Computed values

formula	symmetry	system	method	remark	volume per atom [Å3/atom]	experimental value
Mg2Cd4S3Se3	P3m1	+2% biaxial strain in the (0001) plane	PET-MAD-S 1.6 (machine-learned potential)	-	26.7	-
Li2InAlSeS3	P1	-	r2SCAN	-	22.1	-
lithium gallium ditelluride	R-3m	-	LDA	-	23.1	-
La2PdIrIn4	Amm2	-	HSE12+SOC	-	23.4	-
HgCd4STe4	R3m	+1.6% biaxial strain in the (0001) plane	GAM	-	37.0	-
zinc monoselenide	P4_2/mnm	-	r2SCAN	-	23.9	ZnSe (F-43m): volume = 22.55 Å³/atom (diffraction)
Zr6NiGa2	P-62m	-	r2SCAN	-	20.0	-
dihafnium nitride	Pnnm	-	HISS	-	15.3	-
Ti3Mo3Ge2Si	P-62m	+1% uniaxial strain along [0001]	r2SCAN	-	15.5	-
YAgSn2S4	P2/m	+1% uniaxial strain along [001]	LDA	-	21.7	-
LaNi2Si	Pmmn	-	PBEsol	-	17.0	LaNi2Si (R-3m): volume = 17.63 Å³/atom (293 K, diffraction)
MgCdZn2S4	I-42m	-	MACE-MPA-0+D3(BJ) (machine-learned potential)	-	21.5	-
Ba4SSe3	Pmmm	-	r2SCAN	-	35.8	-
chalcopyrite silver aluminum diselenide	I-42d	+1% uniaxial strain along [001]	HSE06	-	24.8	unstrained AgAlSe2 (I-42d): volume = 23.83 Å³/atom (diffraction)
Sb2Te5	C2/m	-	MACE-MPA-0+D3(BJ) (machine-learned potential)	doubtful: it relaxed to a cell whose proportions differ from the given one's by over 8%	32.7	-
Rh6CuNiAl4	I4/mmm	-	r2SCAN	-	13.0	-
VIrNi	P6_3/mmc	-	mBEEF	-	12.2	-
Ag2HgGeSe2Te2	Fmm2	+1.5% uniaxial strain along [100]	r²SCAN+D3(BJ)-ATM	-	29.1	-
scandium monosilicide	Pnma	-	r2SCAN	-	18.1	-
spinel cadmium indium oxide	Fd-3m	-1.2% biaxial strain in the (111) plane	HSE06	-	13.7	unstrained CdIn2O4 (Fd-3m): volume = 13.75 Å³/atom (diffraction)
Ti3C2N	P-3m1	-	r2SCAN	-	9.9	-
WPt	Pmma	-	EAM (force field)	-	16.8	-
PuCl3	P63/m	+1.5% biaxial strain in the (0001) plane	r2SCAN	-	25.7	unstrained PuCl3 (P63/m): volume = 24.99 Å³/atom (diffraction)
La2TaNb3Ir4	C222	-	SG4	-	20.7	-